Calculated properties

Al2SeSCl2 (Pm), uniaxial strain ε = -2.4% along [010] | PET-OMAD-S+D3(BJ) (machine-learned potential) | average volume per atom: 23 Å3/atom
SrMg6Al2 (P4/mmm), (001) plane strained biaxially by +1.5% | vdW-DF-cx | average volume per atom: 25 Å3/atom
Rh5Al3 (Cmmm) | MACE-MPA-0 (machine-learned potential) | average volume per atom: 14 Å3/atom
RbMoTeO6 (P-31m) | SevenNet-0 (machine-learned potential) | average volume per atom: 18 Å3/atom
S2I (C2/m) | rev-vdW-DF2 | average volume per atom: 27 Å3/atom
B2AsSb (R3m) | revPBE0 | average volume per atom: 16 Å3/atom
BaSrNi2Rh4In8 (P2/m) | GGA-PBEsol | average volume per atom: 21 Å3/atom
WSTe (P2/m) | r2SCAN+rVV10 | average volume per atom: 21 Å3/atom
TaIrCo4 (F-43m), (001) plane strained biaxially by +1.5% | DFT-LDA (remark: doubtful) | average volume per atom: 12 Å3/atom
ZrTiS4 (P2/m), (100) plane strained biaxially by -1.5% | rev-vdW-DF2 | average volume per atom: 20 Å3/atom
PdCu4Ag (F-43m) | GGA-PBEsol | average volume per atom: 13 Å3/atom
Pd7Al (I4/mmm), -1.6% biaxial strain in the (001) plane | MEAM (force field) | average volume per atom: 14 Å3/atom
Fe2GaC (P63/mmc) | MS1 (remark: not the ground state) | average volume per atom: 11 Å3/atom
Ti2NiCd5 (I4/mmm) | r²SCAN | average volume per atom: 18 Å3/atom
MgPbZn2Te4 (Amm2) | PET-MAD-S 1.6 (machine-learned potential) | average volume per atom: 34 Å3/atom
Nb4W2Mo3 (P-3m1) | GGA-PBEsol | average volume per atom: 16 Å3/atom
SnPtS2Te2 (P2/m), -1.2% biaxial strain in the (001) plane | DFT-LDA | average volume per atom: 23 Å3/atom
CoCu6 (R-3) | GGA-PBEsol | average volume per atom: 11 Å3/atom
Mg3ZnO4 (Pmmm), (100) plane strained biaxially by +1% | rigid-ion Morse (force field) | average volume per atom: 10 Å3/atom
calcite-type InBO3 (R-3c) | r²SCAN | average volume per atom: 11 Å3/atom; vs expt.: volume = 10.36 Å³/atom (296 K, diffraction)
C6H4BCl3N2Se (C2/m) | rVV10 | average volume per atom: 14 Å3/atom; vs expt.: volume = 14.43 Å³/atom (296 K, diffraction)
TaMoNiAl (F-43m), uniaxial strain ε = +0.75% along [001] | TPSS | average volume per atom: 15 Å3/atom
SrCd3Au4 (P3m1) | GGA-PBEsol | average volume per atom: 22 Å3/atom
HAlTeO5 (C2/c) | MACE-MPA-0 (machine-learned potential) | average volume per atom: 12 Å3/atom
Ga2Al2B3As7 (R3m), at 15 GPa | GGA-PBEsol | average volume per atom: 16 Å3/atom
NbSe2 (P63/mmc), uniaxial strain ε = +1.5% along [1-100] | rev-vdW-DF2 | average volume per atom: 22 Å3/atom; vs expt.: unstrained NbSe2 (P-6m2): volume = 22.24 Å³/atom (diffraction)
MnZn (P4/mmm) | MS-PBEl | average volume per atom: 14 Å3/atom; vs expt.: MnZn (Pm-3m): volume = 14.47 Å³/atom (diffraction)
MoO2 (Pa-3) | SCAN+rVV10 | average volume per atom: 10 Å3/atom; vs expt.: MoO2 (P21/c): volume = 10.96 Å³/atom (diffraction)
fcc Rh, uniaxial strain ε = -1% along [110] | GFN1-xTB (tight binding) | average volume per atom: 14 Å3/atom; vs expt.: unstrained Rh (Fm-3m): volume = 13.75 Å³/atom (diffraction)
Co4Ni (Immm), (100) plane strained biaxially by -2% | EAM (force field) | average volume per atom: 11 Å3/atom
Ga3Al2As5 (I-4m2), (001) plane strained biaxially by -2% | r²SCAN | average volume per atom: 22 Å3/atom
Zn2TiO4 (I4/mmm) | GGA-PBEsol | average volume per atom: 11 Å3/atom; vs expt.: Zn2TiO4 (P4322): volume = 10.81 Å³/atom (diffraction)